Computed values

ordered Cd$_{0.5}$Zn$_{0.5}$Se [#115] (under biaxial strain of +1% in the (001) plane) was studied in r2SCAN0, where its theoretical band gap equals 2.76 eV. Measurements on unstrained Cd0.5Zn0.5Se (alloy, F-43m) find a band gap of 2.1 eV (experimental value quoted from Adachi's 2009 compilation).
TiPtNiZn [#119] (-2.25% [100] uniaxial strain) was studied in HSE06, where its volume per atom equals 13.5 Å³ per atom.